First-principles data

RhTeCl [C2/m, monoclinic]
functional: r2SCAN+rVV10
remark: without LO-TO splitting
top zone-centre optical mode: 249 1/cm
experimental value: RhTeCl (C2/m): highest zone-centre phonon 252 cm⁻¹ (powder, film, 295 K, far-infrared transmission)

C7H2NBr2Cl [P21/m]
functional: r2SCAN+rVV10
remark: without LO-TO splitting
top zone-centre optical mode: 3210 1/cm